DFT results

| crystal | symmetry | method | volume [Å³ per atom] | experiment |
|---|---|---|---|---|
| Pa2Br8Cl | C2/m, No. 12 | r2SCAN+rVV10 | 34.4 | - |
| actinium nickel plutonium sulfide (AcNiPuS4) | P-1, No. 2 | r2SCAN | 22.3 | - |
| NiTiAsO6 | P-31c, No. 163 | r2SCAN+U | 10.1 | - |
| intermetallic Sc4Pd2AuIn | R-3m, No. 166 | r2SCAN | 19.4 | - |
| EuFeOsP2 | I-4m2 | r2SCAN | 17.2 | - |
| intermetallic FeNi | C2/m, No. 12 | r2SCAN | 11.2 | FeNi (P4/mmm): volume 11.49 Å³/atom (diffraction) |
| potassium magnesium plutonium selenide (K2MgPuSe4) | P2/m, No. 10 | r2SCAN+rVV10 | 27.5 | - |
| barium zinc germanide (BaZnGe) | P63/mmc, No. 194 | r2SCAN | 27.6 | - |
| Yb2In | Pnma | r2SCAN | 29.1 | - |
| intermetallic SrCaSn | Pnma, No. 62 | r2SCAN | 35.0 | volume 35.12 Å³/atom (diffraction) |
| Ba3AgIn | Cmcm | r2SCAN+rVV10 | 41.4 | - |
| intermetallic HfZrRuRh | F-43m, No. 216 | r2SCAN | 17.2 | - |
| cesium scandium indium iodide (CsScIn2I6) | R3, No. 146 | r2SCAN+rVV10 | 45.4 | - |
| C4H8Cl2CoO2 | C2/c, No. 15 | r2SCAN+rVV10 | 10.2 | volume 10.65 Å³/atom (293 K, diffraction) |
| Rb2NaNp3O12 | R-3m | r2SCAN | 18.0 | - |
| intermetallic Cu3Au3Ga2 | R32, No. 155 | r2SCAN | 15.0 | - |
| strontium cerium zirconium nitride (Sr3Ce2ZrN6) | C2/m, No. 12 | r2SCAN | 16.2 | - |
| ScCoB2 | Pnma | r2SCAN | 10.0 | - |
| TaVNiIr | Pmmm | r2SCAN | 13.9 | - |
| CaCu3Mn3RuO12 | R-3, No. 148 | r2SCAN+U | 9.7 | - |
| intermetallic Mg7Al | P-6m2, No. 187 | r2SCAN | 21.6 | - |
| HfNbCS | P-6m2, No. 187 | r2SCAN | 14.3 | - |
| La4GeTeS2 | P2/m | r2SCAN+rVV10 | 28.7 | - |
| intermetallic Ba2MgBi2 | Ibam, No. 72 | r2SCAN+rVV10 | 39.1 | - |